BaY2Si2O7F2 (P-1): calculated and measured properties

Volume. Calculations give 13.16 Å³/atom with r2SCAN+rVV10 and 13.36 Å³/atom with r²SCAN. In the lab it is 13.37 Å³/atom (293 K, diffraction).